Computed values

Formula  Symmetry  System  Method  Result  observed
Sn$_{2}$Pt$_{9}$Rh  P4/mmm, no. 123  -  r2SCAN meta-GGA  calculated band gap 0.0 eV  -
MnRbAs$_{2}$O$_{7}$  P-1, no. 2  -  r2SCAN+U  electron mass (at 12° from [1−10]) 0.72 m_e; electron mass (at 13° from [110]) 1.4 m_e  -
SnAu$_{3}$Sr$_{3}$  C2/m, no. 12  -  r2SCAN meta-GGA  states at Fermi level with spin-orbit coupling 0.49 per eV per atom  -
AcCaPS  R3m, no. 160  -  r2SCAN+rVV10 shifted to the HSE06 gap  refractive index at long wavelengths 2.65; electronic permittivity 7.01; refractive index at 589 nm 3.26; birefringence at long wavelengths 0.067; birefringence at 589 nm 0.109; onset of direct absorption at 1 per μm 1.89 eV  -
orthorhombic erbium pentaphosphate  -  -  r2SCAN meta-GGA  energy of formation -2.5 eV per atom  -
AlMgON  Pca2$_{1}$, no. 29  -  r2SCAN meta-GGA  field gradient Vzz (N) -0.57 ×10²¹ V/m²; field gradient's asymmetry (N) 0.83; quadrupole coupling size (N) 0.279 MHz; highest NQR line (N) 0.268 MHz  -
Al$_{3}$PdNb$_{2}$  P6$_{3}$/mmc, no. 194  -  r2SCAN meta-GGA  states at the Fermi level 0.24 per eV per atom  -
Na2CoTeO6  Cc  -  r2SCAN+U shifted to the HSE06 gap  onset of direct absorption at 1 per μm 3.23 eV; calculated onset above band gap 0.01 eV; onset of direct absorption at 10 per μm 3.55 eV; direct absorption at 589 nm 0.00 per μm; efficiency of an ideal solar cell 0.5 μm thick by direct absorption 2.6 %  -
BiEu$_{2}$CaNa$_{3}$Sb$_{2}$  Amm2, no. 38  -  r2SCAN+rVV10  energy of formation -0.9 eV per atom  -
IrTiCa$_{2}$O$_{6}$  P2$_{1}$/c, no. 14  193Ir Mössbauer spectrum  r2SCAN meta-GGA  isomer shift against Ir metal (Ir) -1.05 mm/s  -
CoSc2SnO6  R3  -  r2SCAN+U  nearest neighbours (Sn–O) 2.03 Å; nearest neighbours (Sc–O) 2.05 Å; nearest neighbours (Co–O) 2.07 Å  -
SnZnBaSb$_{2}$  Cmc2$_{1}$, no. 36  -  r2SCAN+rVV10  elastic constant (C44) 15.9 GPa; elastic constant (C55) 25.1 GPa; elastic constant (C66) 39.7 GPa  -
Rb$_{2}$SF$_{6}$  Fm-3m, no. 225  -  HSE06 hybrid DFT  calculated least direct gap 5.20 eV; calculated band gap with spin-orbit coupling 5.09 eV  -
CuTc$_{2}$Zr$_{3}$  P4/mmm, no. 123  -  r2SCAN meta-GGA  quadrupole coupling size (Cu) 12.9 MHz; highest NQR line (Cu) 6.44 MHz  -
AlPdRuMn  F-43m, no. 216  -  r2SCAN meta-GGA  electrons per atom (filled shells, Al 3p) 2.3; band centre from the Fermi level (filled shells, Al 3p) -3.73 eV  -
KRaBiTeO6  P4/nmm  -  r2SCAN meta-GGA  mean Bader basin volume (K) 18.3 Å³; mean Bader basin volume (Ra) 25.4 Å³; mean Bader basin volume (Bi) 16.7 Å³; mean Bader basin volume (Te) 8.6 Å³; mean Bader basin volume (O) 14.4 Å³  -
CsRe(H3PO4)(HPO4)2  P-1  -  HSE06 hybrid DFT  sizes of the largest moments within atomic spheres (Re) 0.79 μB  -
LaAu2Sn  Fm-3m  -  r2SCAN meta-GGA  interband ε2 (3 eV) 9.1; interband ε2 (5 eV) 7.2  -
Pd$_{2}$MgSi$_{2}$  Fmmm, no. 69  -  r2SCAN meta-GGA  absorption of a small sphere in water (400 to 700 nm) 19 μm²/μm³; absorption of a small sphere in water (700 to 1350 nm) 5.2 μm²/μm³  -
Fe$_{2}$Mn$_{3}$  P4$_{1}$32, no. 213  -  r2SCAN meta-GGA  states at the Fermi level 0.83 per eV per atom  -
Rh$_{2}$ScSi  I4/mmm, no. 139  -  r2SCAN meta-GGA  mean Bader basin volume (Sc) 9.0 Å³; mean Bader basin volume (Rh) 17.4 Å³; mean Bader basin volume (Si) 13.5 Å³  -
PtNi$_{5}$Te$_{12}$  C2/m, no. 12  -  r2SCAN+rVV10  states at Fermi level with spin-orbit coupling 0.46 per eV per atom  -
C3H2CuN7  P21/c  -  r2SCAN+rVV10  volume 10 Å³ per atom  volume = 10.47 Å³/atom (296 K, diffraction)
Mo3Mn3B4  Amm2  -  r2SCAN meta-GGA  mean Bader charge (Mo) 0.71 e; mean Bader charge (Mn) 0.50 e; mean Bader charge (B) -0.91 e  -